First-principles data

compound; symmetry; case; functional; remark; result; expt.
Ca2N2S; C2/c; -0.8% [010] uniaxial strain; DFT-HSE06; doubtful; calculated direct gap Eg,dir 0.530 eV; -
Mo4CoP; I422; -; DFT-PBEsol; -; electron-phonon resistivity at 300 K 102 μΩ-cm; -
InNiCu2Sn8; I4/mmm; -; DFT-r2SCAN; without LO-TO splitting; top zone-centre optical mode 156 cm^-1; -
lithium peroxide; P42/mnm; (001) in-plane biaxial strain of -3%, no out-of-plane cell relaxation; HSE06+BSE; -; "EB of the lowest-lying direct exciton 3.838 eV; E_opt (first bright exciton) 5.038 eV"; -
scandium oxysulfide; P-3m1; -1.5% (0001) biaxial strain; DFT-r2SCAN; -; calculated energy band gap 2.3 eV; -
NaCl-type silver iodide; -; -; DFT-PBEsol; -; "isotropic shear modulus μ (Hill approximation) 13.95 GPa; VRH Young's modulus 38.10 GPa; C11 73.99 GPa; C12 33.59 GPa; C44 10.85 GPa; maximum zone-centre vibrational frequency of the computational cell 109.5 cm^-1"; "AgI (wurtzite, P63mc): shear modulus 4.39 GPa (298 K, Hill average of measured single-crystal constants, ultrasonic pulse); AgI (β, P63mc): Young's modulus 12 GPa"
A7 phosphorus; R-3m; -; DFT-r2SCAN; -; volume 16 Å³/atom; P (Cmce): volume 19.03 Å³/atom (293 K, diffraction)
Mg3BeSe4; P-43m; -; DFT-HSE06; -; calculated energy band gap 3.7 eV; -
face-centered tetragonal indium; -; -; DFT-HSE06; -; "density of states within about 0.2 eV of the Fermi energy 0.375 states/eV per atom; average Fermi velocity 17.66 10⁵ m/s"; -
HfPd3Zn2; P4/mmm; -; DFT (LDA); doubtful: it includes the strain energy of another functional's geometry; formation energy per atom -0.7 eV per atom; -
Ga3Al2N4As; R3m; -; OFR2; -; volume 13 Å³/atom; -
Ba2ZnAgN; P4/mmm; -; SevenNet-0 (machine-learned potential); -; volume 27 Å³/atom; -
TaMo5; C2/m; -; EAM (force field); -; bulk modulus B 255 GPa; -
Cu2NiI4; I-42m; -; MACE-MPA-0 (machine-learned potential); -; bulk modulus B 18 GPa; -
Zr2In; P63/mmc; -; r²SCAN+D3(BJ); -; volume 22 Å³/atom; -
V2Fe; P-3m1; at 2.5 GPa; SevenNet-l3i5 (machine-learned potential); -; softest optical mode frequency at q = 0 (negative if unstable) 148.9 cm^-1; -